compound	space group	case	experiment	theory	result
CaCu₂S₂	P3̄m1, #164	P substituting for S	-	the study of a defect (r²SCAN, against HSE06's band edges)	defect's formation energy in mid-gap, under the growth that favours it 0.93 eV
1% tensile-strained H–Ge₁Si₂–H with electron doping of 6×10¹² cm⁻²	-	-	-	LDA (rigid bands)	Stark shift of the gap 70 meV; capacitance-equivalent thickness 1.77 nm
CsCl-type thallium(I) bromide	Pm3̄m, #221	-	smallest direct gap 3.05 eV (optical)	HSE	calculated least direct gap 2.46 eV
NdNiSn2	Cmcm	-	-	r²SCAN	volume 22.3 Å³/atom